Relaxed structures from a DFT study of Fe on Al's site in Y3Al5O12 (Ia-3d)

They can include metastable forms and reference structures, such as a clean host or a free molecule. Learned potentials proposed many of the starting structures, and made any amorphous part.

A periodic cell (Al19FeO48Y12, charge -1, atomic moments summing to 3.8 μB), relaxed in r2SCAN with forces of up to 0.14 eV/Å left:
80
Lattice="6.0052 6.0052 -6.0052 6.0052 6.0052 6.0052 6.0052 -6.0052 -6.0052" pbc="T T T"
O 11.634 0.593 -10.234
Al 10.511 0 -9.009
O 13.191 2.418 -8.642
O 9.388 1.225 -8.416
Al 11.989 3.003 -7.511
O 8.413 3.365 -7.22
O 7.828 -0.368 -6.591
O 6.603 -4.218 -6.371
O 11.39 1.803 -6.363
O 12.645 4.21 -6.421
Al 9.03 -1.498 -6.005
Al 6.036 0.013 -5.997
Al 12.012 0.011 -5.999
Y 9.007 1.5 -6.004
Al 9.01 4.502 -6.003
Y 15.015 4.504 -6.009
Al 12.041 5.993 -6.015
O 6.639 1.796 -5.591
O 10.237 -0.364 -5.391
O 7.777 5.615 -5.424
O 13.833 6.373 -5.421
O 8.374 -2.588 -4.799
O 14.418 2.64 -4.792
O 9.6 3.378 -4.776
Y 6.004 -3.001 -4.51
Al 5.984 3.002 -4.501
Y 12.011 3.044 -4.5
O 11.805 5.319 -4.285
O 6.37 -0.599 -4.212
O 12.38 0.606 -4.212
O 9.212 7.284 -3.696
O 8.646 1.209 -3.605
O 15.393 4.78 -3.596
O 4.778 2.388 -3.367
O 7.187 3.587 -3.371
O 13.239 8.424 -3.392
Al 8.979 -2.996 -3.018
Y 4.494 0.001 -3.004
Al 7.508 0 -3.004
Y 10.518 -0.001 -3.003
Al 3.002 2.997 -2.994
Al 8.979 2.995 -2.989
Y 7.515 6.004 -3.003
Fe 10.512 6.006 -3.003
Y 13.506 6.005 -3.003
O 4.779 -2.389 -2.64
O 10.787 2.408 -2.626
O 13.24 3.587 -2.614
O 8.645 -1.209 -2.402
O 2.633 1.21 -2.399
O 9.213 4.726 -2.311
O 6.37 0.599 -1.795
O 5.628 5.412 -1.778
O 11.805 6.692 -1.722
Y 6.004 3.001 -1.501
Al 12.009 3.007 -1.498
Y 12.01 8.968 -1.504
O 8.374 2.588 -1.208
O 3.622 3.362 -1.202
O 9.599 8.631 -1.233
O 4.227 -0.377 -0.599
O 10.237 0.364 -0.615
O 7.777 6.395 -0.583
O 11.419 4.233 -0.374
Y 3.002 1.497 0.036
Al 9.031 1.498 -0.002
Y 9.009 4.508 -0.039
Al 9.01 7.509 -0.004
Al 12.012 11.999 -0.008
O 5.414 1.772 0.372
O 6.603 4.217 0.363
O 11.39 10.208 0.357
O 10.232 6.383 0.596
O 9.627 2.644 1.201
Al 6.003 2.998 1.497
O 8.638 4.795 2.398
O 4.782 3.597 2.624
Al 9.007 3.009 2.992
Al 7.507 6.005 3.002
O 6.374 5.399 4.21

A periodic cell (Al19FeO48Y12, charge +1, atomic moments summing to 3.8 μB), relaxed in r2SCAN with forces of up to 0.18 eV/Å left:
80
Lattice="6.0052 6.0052 -6.0052 6.0052 6.0052 6.0052 6.0052 -6.0052 -6.0052" pbc="T T T"
O 11.641 0.617 -10.218
Al 10.511 0 -9.009
O 13.219 2.422 -8.637
O 9.382 1.214 -8.398
Al 11.999 3.012 -7.504
O 8.403 3.385 -7.223
O 7.776 -0.376 -6.609
O 6.603 -4.207 -6.373
O 11.419 1.774 -6.387
O 12.602 4.225 -6.358
Al 6.001 -5.993 -5.999
Al 9.008 -1.506 -6.002
Al 6.018 -0.011 -5.959
Y 9.018 1.5 -6.024
Al 9.012 4.503 -5.994
Y 15.025 4.505 -5.988
O 6.597 1.78 -5.654
O 10.219 -0.368 -5.407
O 7.807 5.653 -5.384
O 13.782 6.381 -5.403
O 8.422 -2.655 -4.783
O 14.408 2.62 -4.79
O 9.617 3.348 -4.804
Y 5.999 -3.005 -4.506
Y 12.034 2.938 -4.504
Al 5.994 2.993 -4.509
O 6.375 -0.619 -4.208
O 12.383 0.589 -4.225
O 11.684 5.305 -4.168
O 8.634 1.199 -3.626
O 15.386 4.792 -3.615
O 9.346 7.249 -3.508
O 4.784 2.389 -3.373
O 7.215 3.583 -3.376
O 13.234 8.412 -3.374
Al 3.004 -3.001 -3
Al 8.995 -2.947 -2.966
Y 4.499 0 -3.004
Al 7.505 0 -3.004
Y 10.51 0 -3.003
Al 8.995 2.947 -3.041
Y 7.466 6.004 -3.003
Fe 10.522 6.005 -3.003
Y 13.559 6.005 -3.003
O 4.784 -2.389 -2.634
O 10.794 2.388 -2.643
O 13.235 3.598 -2.632
O 9.347 4.761 -2.499
O 8.633 -1.199 -2.381
O 2.636 1.209 -2.39
O 6.375 0.619 -1.798
O 5.636 5.389 -1.794
O 11.684 6.706 -1.84
Y 6 3.006 -1.504
Al 12.004 3.007 -1.509
Y 12.034 9.074 -1.5
O 8.421 2.655 -1.224
O 3.607 3.375 -1.22
O 9.616 8.662 -1.203
O 4.227 -0.367 -0.585
O 10.219 0.368 -0.599
O 7.807 6.358 -0.623
O 11.392 4.244 -0.398
Y 2.983 1.503 -0.057
Al 6.018 0.011 -0.048
Al 9.008 1.505 -0.005
Al 6.001 5.992 -0.008
Al 9.013 7.508 -0.013
Y 8.99 4.501 0.054
O 5.386 1.762 0.395
O 6.603 4.206 0.366
O 11.419 10.237 0.381
O 10.233 6.372 0.583
O 9.612 2.63 1.218
Al 5.999 2.998 1.507
O 8.641 4.796 2.387
O 4.789 3.617 2.642
Al 7.507 6.005 3.002
Al 9.009 9.006 2.999
O 6.378 5.417 4.223

A periodic cell (Al19FeO48Y12, charge +3, atomic moments summing to 1.9 μB), relaxed in r2SCAN with forces of up to 0.26 eV/Å left:
80
Lattice="6.0052 6.0052 -6.0052 6.0052 6.0052 6.0052 6.0052 -6.0052 -6.0052" pbc="T T T"
O 11.648 0.632 -10.204
Al 10.51 0 -9.009
Al 9.014 2.989 -8.98
O 13.272 2.403 -8.635
O 9.373 1.196 -8.377
Al 12.022 3.009 -7.501
O 8.408 3.385 -7.205
O 7.744 -0.377 -6.607
O 6.607 -4.202 -6.39
O 11.436 1.755 -6.404
O 12.566 4.243 -6.32
Al 6 -5.977 -5.993
Al 8.998 -1.507 -6
Y 9.017 1.497 -6.028
Al 9.02 4.515 -5.989
Y 15.025 4.507 -5.984
Al 6.016 -0.056 -5.878
O 6.56 1.762 -5.691
O 10.215 -0.373 -5.417
O 7.824 5.675 -5.354
O 13.751 6.382 -5.405
O 8.454 -2.688 -4.766
O 14.413 2.62 -4.808
O 9.641 3.375 -4.781
Y 5.994 -3.025 -4.507
Y 12.055 2.863 -4.516
Al 6.016 2.996 -4.51
O 6.382 -0.654 -4.181
O 12.386 0.581 -4.233
O 11.54 5.437 -4.181
O 8.632 1.179 -3.658
O 15.377 4.81 -3.636
O 9.479 7.185 -3.57
O 4.8 2.413 -3.376
O 7.268 3.603 -3.378
O 13.194 8.356 -3.333
Al 8.999 2.875 -3.059
Y 4.495 0 -3.004
Al 7.507 0 -3.004
Y 10.516 0 -3.003
Al 15.019 3.016 -3.032
Y 7.424 6.005 -3.004
Fe 10.509 6.005 -3.003
Y 13.597 6.005 -3.002
Al 8.998 -2.875 -2.948
O 10.792 2.389 -2.653
O 13.194 3.654 -2.674
O 4.8 -2.414 -2.631
O 2.627 1.23 -2.423
O 9.48 4.824 -2.437
O 8.631 -1.179 -2.35
O 6.383 0.653 -1.825
O 5.642 5.373 -1.808
O 11.539 6.573 -1.825
Y 5.994 3.025 -1.503
Al 11.999 3.02 -1.514
Y 12.054 9.148 -1.489
O 8.454 2.688 -1.24
O 3.578 3.4 -1.248
O 9.64 8.634 -1.227
O 7.824 6.335 -0.653
O 4.223 -0.352 -0.614
O 10.215 0.373 -0.59
O 11.377 4.231 -0.376
Al 6.016 0.055 -0.128
Y 2.96 1.513 -0.141
Al 8.999 1.507 -0.007
Al 6 5.977 -0.015
Al 9.021 7.495 -0.018
Y 8.966 4.492 0.14
O 5.372 1.775 0.374
O 6.607 4.201 0.383
O 11.436 10.255 0.398
O 10.228 6.357 0.613
O 9.584 2.605 1.247
Al 5.994 2.986 1.512
O 8.632 4.775 2.421
O 4.787 3.616 2.651
Al 7.507 6.005 3.002
O 6.381 5.424 4.231

A periodic cell (Al19FeO48Y12, charge -3, atomic moments summing to 2.2 μB), relaxed in r2SCAN with forces of up to 0.19 eV/Å left:
80
Lattice="6.0052 6.0052 -6.0052 6.0052 6.0052 6.0052 6.0052 -6.0052 -6.0052" pbc="T T T"
O 11.64 0.593 -10.229
Al 10.509 0 -9.009
O 13.2 2.42 -8.641
O 9.378 1.22 -8.415
Al 11.997 2.992 -7.516
O 8.411 3.373 -7.218
O 7.816 -0.371 -6.591
O 12.667 4.202 -6.452
O 6.599 -4.214 -6.373
O 11.403 1.793 -6.374
Al 9.021 -1.492 -6.016
Al 6.036 0.029 -5.986
Y 9.006 1.501 -6.004
Al 9.017 4.499 -5.997
Y 15.014 4.504 -6.008
Al 6.012 6.002 -6.004
Al 12.041 5.976 -6.026
O 6.662 1.803 -5.56
O 10.237 -0.372 -5.409
O 7.786 5.613 -5.426
O 13.821 6.376 -5.421
O 8.359 -2.56 -4.806
O 14.416 2.632 -4.795
O 9.59 3.374 -4.769
Y 5.997 -2.988 -4.51
Al 5.992 3.013 -4.496
Y 12.001 3.048 -4.505
O 11.79 5.268 -4.344
O 6.384 -0.591 -4.215
O 12.387 0.585 -4.225
O 9.226 7.34 -3.739
O 8.641 1.21 -3.595
O 15.383 4.785 -3.597
O 4.773 2.411 -3.38
O 7.196 3.585 -3.372
O 13.233 8.426 -3.395
Al 8.978 -2.986 -3.032
Y 4.491 0.001 -3.005
Al 7.51 0 -3.004
Y 10.52 0 -3.003
Al 8.979 2.986 -2.975
Al 15.006 3.004 -2.999
Y 7.601 6.003 -3.002
Fe 10.517 6.006 -3.004
Y 13.417 6.004 -3.003
O 4.773 -2.412 -2.627
O 10.787 2.393 -2.614
O 13.234 3.585 -2.611
O 8.64 -1.211 -2.412
O 2.617 1.224 -2.418
O 9.229 4.669 -2.269
O 6.384 0.591 -1.792
O 5.634 5.413 -1.783
O 11.791 6.742 -1.664
Y 5.998 2.989 -1.501
Al 12.004 3.01 -1.498
Y 12 8.963 -1.498
O 8.359 2.559 -1.201
O 3.612 3.377 -1.212
O 9.588 8.636 -1.239
O 4.233 -0.399 -0.61
O 10.237 0.371 -0.597
O 7.785 6.399 -0.581
O 11.428 4.243 -0.379
Y 3.026 1.5 0.036
Al 9.021 1.492 0.009
Y 9.031 4.506 -0.038
Al 6.012 6.008 -0.002
Al 9.017 7.512 -0.009
O 5.423 1.762 0.377
O 6.598 4.213 0.367
O 11.403 10.218 0.368
O 10.239 6.405 0.608
O 9.616 2.628 1.21
Al 5.998 2.995 1.497
O 8.621 4.781 2.416
O 4.781 3.611 2.613
Al 9 3.001 2.997
Al 7.505 6.005 3.002
O 6.382 5.42 4.223

A periodic cell (Al19FeO48Y12, charge -3, atomic moments summing to 3.6 μB), relaxed in r2SCAN:
80
Lattice="6.0052 6.0052 -6.0052 6.0052 6.0052 6.0052 6.0052 -6.0052 -6.0052" pbc="T T T"
O 11.637 0.59 -10.231
Al 9.002 -3.001 -9.003
Al 10.508 0 -9.009
O 13.202 2.421 -8.639
O 9.38 1.223 -8.418
Al 11.996 2.993 -7.519
O 8.416 3.376 -7.221
O 7.814 -0.372 -6.589
O 12.659 4.203 -6.452
O 6.599 -4.216 -6.376
O 11.402 1.795 -6.377
Al 9.023 -1.49 -6.016
Al 6.034 0.027 -5.987
Y 9.006 1.502 -6.003
Al 9.017 4.502 -5.999
Y 15.013 4.503 -6.01
Al 6.012 6 -6.005
Al 12.04 5.978 -6.025
O 6.653 1.802 -5.56
O 10.24 -0.372 -5.409
O 7.783 5.611 -5.426
O 13.82 6.377 -5.424
O 8.363 -2.558 -4.805
O 14.421 2.629 -4.792
O 9.59 3.379 -4.769
Y 6.009 -3.002 -4.509
Al 5.991 3.012 -4.493
Y 12.003 3.043 -4.502
O 11.784 5.273 -4.341
O 6.377 -0.593 -4.212
O 12.392 0.586 -4.223
O 9.232 7.34 -3.735
O 8.636 1.21 -3.596
O 15.385 4.783 -3.595
O 4.774 2.406 -3.374
O 7.198 3.584 -3.373
O 13.236 8.428 -3.4
Al 8.98 -2.984 -3.03
Y 4.493 0 -3.004
Al 7.507 0 -3.004
Y 10.518 0 -3.004
Al 8.981 2.984 -2.977
Y 7.595 6.004 -3.003
Fe 10.512 6.006 -3.004
Y 13.421 6.005 -3.003
O 4.775 -2.406 -2.634
O 10.786 2.394 -2.61
O 13.236 3.582 -2.607
O 8.636 -1.21 -2.411
O 2.626 1.22 -2.413
O 9.234 4.67 -2.273
O 6.377 0.593 -1.794
O 5.631 5.415 -1.78
O 11.784 6.737 -1.666
Y 6.01 3.003 -1.501
Al 12.003 3.011 -1.497
Y 12.003 8.967 -1.503
O 8.363 2.558 -1.202
O 3.614 3.372 -1.208
O 9.589 8.632 -1.239
O 4.231 -0.392 -0.612
O 10.24 0.372 -0.597
O 7.783 6.4 -0.58
O 11.424 4.24 -0.374
Y 3.011 1.498 0.045
Al 9.023 1.49 0.009
Y 9.017 4.506 -0.047
Al 6.012 6.01 -0.002
Al 9.017 7.509 -0.009
O 5.419 1.765 0.372
O 6.599 4.215 0.369
O 11.402 10.216 0.37
O 10.236 6.397 0.61
O 9.619 2.632 1.207
Al 5.998 2.994 1.496
O 8.631 4.785 2.412
O 4.78 3.611 2.609
Al 9.002 3.001 2.996
Al 7.509 6.005 3.002
O 6.387 5.419 4.221

A periodic cell (Al19FeO48Y12, charge -2, atomic moments summing to 3 μB), relaxed in r2SCAN with forces of up to 0.20 eV/Å left:
80
Lattice="6.0052 6.0052 -6.0052 6.0052 6.0052 6.0052 6.0052 -6.0052 -6.0052" pbc="T T T"
O 11.641 0.591 -10.231
Al 9.004 -3.002 -8.997
Al 10.509 0 -9.009
O 13.202 2.425 -8.637
O 9.38 1.223 -8.416
Al 11.993 2.995 -7.516
O 8.415 3.367 -7.222
O 7.816 -0.372 -6.584
O 6.6 -4.218 -6.373
O 11.393 1.802 -6.367
O 12.66 4.206 -6.448
Al 9.026 -1.492 -6.014
Al 6.033 0.021 -5.984
Al 12.016 0.011 -6.006
Y 8.998 1.5 -6.02
Al 9.017 4.498 -6.001
Y 15.005 4.505 -5.992
Al 6.011 5.994 -6.006
O 6.654 1.8 -5.565
O 10.235 -0.36 -5.403
O 7.785 5.61 -5.429
O 13.821 6.377 -5.428
O 8.36 -2.56 -4.802
O 14.419 2.638 -4.79
O 9.596 3.366 -4.777
Y 6.016 -3.018 -4.509
Al 5.988 3.011 -4.496
Y 12.004 3.058 -4.501
O 11.787 5.275 -4.339
O 6.365 -0.6 -4.204
O 12.382 0.593 -4.217
O 9.229 7.339 -3.735
O 8.649 1.201 -3.605
O 15.384 4.782 -3.596
O 4.78 2.399 -3.363
O 7.198 3.581 -3.375
O 13.234 8.43 -3.399
Al 8.981 -2.982 -3.025
Y 4.487 0 -3.004
Al 7.507 0 -3.004
Y 10.525 -0.001 -3.003
Al 8.981 2.981 -2.983
Y 7.594 6.005 -3.003
Fe 10.51 6.005 -3.004
Y 13.425 6.006 -3.003
O 4.78 -2.4 -2.644
O 10.788 2.386 -2.619
O 13.234 3.58 -2.608
O 8.648 -1.202 -2.403
O 2.634 1.214 -2.41
O 9.23 4.67 -2.273
O 6.365 0.599 -1.803
O 5.635 5.414 -1.781
O 11.787 6.736 -1.667
Y 6.017 3.018 -1.5
Al 12.001 3.009 -1.496
Y 12.005 8.953 -1.506
O 8.36 2.559 -1.206
O 3.621 3.364 -1.201
O 9.596 8.645 -1.231
O 4.226 -0.385 -0.618
O 10.235 0.361 -0.604
O 7.785 6.4 -0.578
O 11.421 4.233 -0.364
Y 9.015 4.505 -0.057
Al 6.033 -0.021 -0.022
Al 9.026 1.493 0.007
Al 9.017 7.513 -0.006
Y 3.009 1.499 0.055
O 5.416 1.773 0.363
O 6.6 4.218 0.365
O 11.393 10.207 0.359
O 10.231 6.391 0.615
O 9.627 2.641 1.2
Al 5.997 2.997 1.495
O 8.64 4.791 2.408
O 4.782 3.618 2.617
Al 9.003 3.002 2.989
Al 7.508 6.005 3.002
O 6.377 5.412 4.216

A periodic cell (Al19FeO48Y12, atomic moments summing to 4.8 μB), relaxed in r2SCAN with forces of up to 0.31 eV/Å left:
80
Lattice="6.0052 6.0052 -6.0052 6.0052 6.0052 6.0052 6.0052 -6.0052 -6.0052" pbc="T T T"
O 11.637 0.605 -10.228
Al 10.511 0 -9.009
O 13.212 2.407 -8.646
O 9.386 1.219 -8.405
Al 12.002 3.002 -7.511
O 8.409 3.372 -7.219
O 7.806 -0.366 -6.603
O 6.606 -4.217 -6.377
O 11.402 1.791 -6.373
O 12.628 4.213 -6.395
Al 9.018 -1.497 -6.007
Al 6.024 0.002 -5.983
Al 12.01 0.002 -6.004
Y 9.009 1.502 -6.006
Al 9.01 4.506 -6.003
Y 15.017 4.502 -6.007
O 6.623 1.792 -5.617
O 10.229 -0.365 -5.397
O 7.789 5.633 -5.405
O 13.811 6.371 -5.409
O 8.391 -2.614 -4.798
O 14.414 2.633 -4.794
O 9.607 3.377 -4.781
Y 6.001 -3.001 -4.513
Al 5.997 3.003 -4.501
Y 12.023 2.995 -4.507
O 11.721 5.351 -4.258
O 6.371 -0.606 -4.214
O 12.381 0.603 -4.216
O 9.293 7.264 -3.659
O 8.64 1.206 -3.61
O 15.39 4.787 -3.608
O 4.787 2.394 -3.369
O 7.208 3.598 -3.368
O 13.231 8.407 -3.377
Al 3.005 -3.002 -3.003
Al 8.99 -2.976 -3.007
Y 4.499 0 -3.004
Al 7.503 0 -3.004
Y 10.513 0 -3.003
Al 3.005 3.002 -3.003
Al 8.99 2.976 -3.001
Y 7.483 6.004 -3.003
Fe 10.504 6.005 -3.003
Y 13.539 6.004 -3.003
O 4.787 -2.395 -2.639
O 10.793 2.401 -2.636
O 13.232 3.603 -2.63
O 8.639 -1.207 -2.398
O 2.634 1.215 -2.398
O 9.293 4.746 -2.348
O 6.371 0.606 -1.793
O 5.631 5.401 -1.784
O 11.72 6.66 -1.749
Y 6.002 3.002 -1.498
Al 12.009 3.006 -1.504
Y 12.022 9.016 -1.497
O 8.39 2.614 -1.209
O 3.611 3.371 -1.214
O 9.606 8.633 -1.227
O 4.224 -0.369 -0.601
O 10.229 0.365 -0.609
O 7.789 6.377 -0.602
O 11.41 4.228 -0.378
Al 6.024 -0.002 -0.023
Y 2.994 1.504 -0.01
Al 9.018 1.497 0
Y 9.001 4.501 0.008
Al 9.011 7.504 -0.004
O 5.405 1.778 0.375
O 6.606 4.217 0.369
O 11.403 10.22 0.367
O 10.229 6.374 0.599
O 9.616 2.634 1.212
Al 6.004 3 1.502
O 8.639 4.79 2.397
O 4.787 3.603 2.634
Al 7.51 6.005 3.002
O 6.377 5.402 4.214
Al 6.005 6.003 6.003

A periodic cell (Al19FeO48Y12, charge +2, atomic moments summing to 2.9 μB), relaxed in r2SCAN with forces of up to 0.19 eV/Å left:
80
Lattice="6.0052 6.0052 -6.0052 6.0052 6.0052 6.0052 6.0052 -6.0052 -6.0052" pbc="T T T"
O 11.64 0.623 -10.215
Al 10.51 0 -9.009
Al 9.013 2.996 -8.994
O 13.248 2.412 -8.631
O 9.381 1.207 -8.387
Al 12.01 3.013 -7.5
O 8.409 3.38 -7.212
O 7.768 -0.38 -6.598
O 6.606 -4.209 -6.385
O 11.421 1.771 -6.391
O 12.579 4.238 -6.332
Al 6.001 -5.99 -6
Al 9.009 -1.508 -5.996
Y 9.018 1.494 -6.025
Al 9.015 4.51 -5.993
Y 15.026 4.511 -5.988
Al 6.018 -0.045 -5.918
O 6.572 1.767 -5.68
O 10.222 -0.372 -5.402
O 7.805 5.658 -5.383
O 13.774 6.385 -5.415
O 8.442 -2.677 -4.771
O 14.414 2.625 -4.8
O 9.632 3.374 -4.783
Y 5.993 -3.021 -4.503
Y 12.045 2.903 -4.509
Al 6.005 2.992 -4.512
O 6.378 -0.636 -4.193
O 12.384 0.597 -4.223
O 11.642 5.435 -4.166
O 8.635 1.19 -3.64
O 15.386 4.799 -3.626
O 9.377 7.169 -3.571
O 4.793 2.398 -3.376
O 7.244 3.593 -3.382
O 13.214 8.385 -3.351
Al 8.996 -2.915 -2.959
Y 4.492 0 -3.004
Al 7.507 0 -3.004
Y 10.518 0 -3.003
Al 8.996 2.915 -3.048
Al 15.018 3.009 -3.018
Y 7.436 6.005 -3.003
Fe 10.509 6.004 -3.004
Y 13.584 6.005 -3.003
O 13.214 3.625 -2.656
O 4.793 -2.399 -2.632
O 10.79 2.405 -2.647
O 8.635 -1.19 -2.368
O 2.63 1.22 -2.407
O 9.376 4.842 -2.434
O 6.379 0.636 -1.814
O 5.634 5.383 -1.797
O 11.641 6.575 -1.842
Y 5.994 3.022 -1.507
Al 12.004 3.016 -1.507
Y 12.045 9.109 -1.496
O 8.441 2.676 -1.236
O 3.594 3.388 -1.233
O 9.631 8.636 -1.225
O 4.225 -0.358 -0.599
O 10.222 0.372 -0.605
O 7.805 6.353 -0.623
O 11.387 4.227 -0.375
Al 6.019 0.044 -0.089
Y 2.97 1.506 -0.101
Al 9.01 1.508 -0.011
Al 6.001 5.99 -0.007
Al 9.016 7.501 -0.014
Y 8.976 4.499 0.099
O 5.382 1.778 0.372
O 6.606 4.209 0.378
O 11.421 10.239 0.384
O 10.23 6.363 0.597
O 9.598 2.617 1.231
Al 5.999 2.99 1.506
O 8.635 4.785 2.405
O 4.785 3.6 2.645
Al 7.508 6.005 3.002
O 6.379 5.408 4.221

A periodic cell (Al39FeO96Y24, charge -1, atomic moments summing to 3.8 μB), relaxed in r2SCAN:
160
Lattice="0 0 -12.0104 0 12.0104 0 12.0104 0 0" pbc="T T T"
Y 3.003 1.503 -11.966
Y 9.005 4.51 -12.005
Al 6.001 6.014 -12.007
Y 3.004 7.516 -12.004
Y 9.005 10.518 -12.009
O 0.593 7.793 -11.655
O 11.39 10.218 -11.653
O 5.407 1.78 -11.636
O 6.601 4.22 -11.645
O 7.829 0.388 -11.444
O 4.215 5.647 -11.413
O 10.215 6.379 -11.415
O 1.777 11.622 -11.429
O 9.628 2.646 -10.801
O 2.358 3.434 -10.802
O 8.4 8.642 -10.797
O 3.601 9.383 -10.787
Y 0.003 3.001 -10.501
Al 5.996 3.004 -10.506
Al 11.979 8.995 -10.522
Y 6.004 9.053 -10.511
O 5.797 11.331 -10.294
O 11.634 0.6 -10.231
O 0.354 5.415 -10.225
O 6.37 6.605 -10.224
O 3.21 1.287 -9.689
O 8.633 4.797 -9.62
O 2.626 7.212 -9.623
O 9.384 10.788 -9.609
O 7.231 2.421 -9.396
O 4.775 3.608 -9.381
O 10.776 8.386 -9.382
O 1.179 9.575 -9.396
Y 1.509 0 -9.008
Fe 4.504 0.001 -9.007
Y 7.499 0 -9.008
Al 10.509 0 -9.008
Al 2.97 3.015 -9.017
Al 9.001 3.005 -9.011
Al 1.491 6.006 -9.008
Y 4.503 6.006 -9.008
Al 7.498 6.006 -9.008
Y 10.499 6.006 -9.008
Al 2.97 8.996 -8.999
Al 9.001 9.006 -9.005
O 1.179 2.436 -8.62
O 10.776 3.626 -8.634
O 4.775 8.403 -8.634
O 7.231 9.59 -8.62
O 9.384 1.223 -8.408
O 2.626 4.8 -8.392
O 8.633 7.214 -8.396
O 3.21 10.724 -8.326
O 6.37 5.406 -7.793
O 0.354 6.597 -7.791
O 11.633 11.411 -7.785
O 5.798 0.682 -7.721
Y 6.005 2.958 -7.505
Al 11.98 3.016 -7.494
Y 0.003 9.01 -7.515
Al 5.996 9.008 -7.509
O 3.601 2.629 -7.228
O 8.401 3.369 -7.219
O 2.358 8.578 -7.213
O 9.628 9.366 -7.215
O 1.777 0.388 -6.587
O 10.215 5.633 -6.6
O 4.215 6.365 -6.602
O 7.829 11.623 -6.572
O 11.39 1.793 -6.363
O 0.593 4.218 -6.361
O 6.601 7.791 -6.371
O 5.407 10.232 -6.38
Al 0.007 0.004 -6.003
Al 6.038 0.009 -5.993
Al 3.012 1.499 -6.005
Y 9.005 1.493 -6.007
Y 3.005 4.495 -6.012
Al 8.999 4.498 -6.002
Al 6.001 5.997 -6.009
Al 12.006 6.002 -6
Al 2.995 7.491 -5.994
Y 9.005 7.501 -6.011
Y 3.003 10.508 -6.049
Al 9.039 10.497 -5.992
O 6.65 1.795 -5.575
O 5.398 4.208 -5.635
O 11.41 7.787 -5.634
O 0.607 10.222 -5.639
O 4.232 0.374 -5.4
O 7.787 5.633 -5.399
O 1.785 6.356 -5.386
O 10.243 11.636 -5.383
O 2.407 2.637 -4.788
O 9.608 3.374 -4.784
O 3.61 8.638 -4.8
O 8.415 9.364 -4.79
Y 0.003 2.997 -4.498
Al 6.012 3.014 -4.488
Al 0.008 9.005 -4.51
Y 6.003 9.015 -4.513
O 0.375 0.612 -4.211
O 11.639 5.395 -4.212
O 5.635 6.604 -4.22
O 6.382 11.396 -4.209
O 8.653 1.218 -3.593
O 3.373 4.789 -3.602
O 9.379 7.215 -3.613
O 2.638 10.795 -3.602
O 4.793 2.406 -3.362
O 7.222 3.622 -3.353
O 1.22 8.401 -3.376
O 10.803 9.604 -3.376
Al 1.51 0.001 -3.003
Y 4.505 0.001 -3.002
Al 7.517 0.001 -3.002
Y 10.519 0.001 -3.002
Al 3.007 3 -2.995
Al 9.012 3.008 -2.999
Y 1.5 6.005 -3.003
Al 4.504 6.006 -3.003
Y 7.508 6.005 -3.003
Al 10.509 6.006 -3.003
Al 3.007 9.012 -3.011
Al 9.012 9.003 -3.006
O 7.222 8.389 -2.652
O 10.803 2.408 -2.629
O 1.221 3.61 -2.631
O 4.793 9.606 -2.643
O 2.638 1.216 -2.403
O 9.379 4.796 -2.393
O 3.373 7.223 -2.405
O 8.653 10.794 -2.412
O 6.382 0.616 -1.796
O 5.634 5.407 -1.786
O 11.639 6.616 -1.793
O 0.375 11.399 -1.794
Al 0.009 3.007 -1.496
Y 6.003 2.997 -1.492
Y 0.003 9.014 -1.507
Al 6.012 8.997 -1.518
O 8.415 2.647 -1.215
O 3.61 3.374 -1.206
O 9.608 8.637 -1.222
O 2.407 9.374 -1.217
O 10.243 0.375 -0.623
O 1.785 5.655 -0.62
O 7.787 6.378 -0.608
O 4.232 11.638 -0.605
O 0.607 1.79 -0.367
O 11.41 4.225 -0.371
O 5.398 7.803 -0.371
O 6.649 10.217 -0.431
Al 9.038 1.514 -0.013
Al 2.995 4.521 -0.011
Al 12.006 6.01 -0.005
Al 8.999 7.513 -0.004
Al 3.012 10.512 -0.001
Al 0.007 12.008 -0.003
Al 6.038 12.002 -0.012
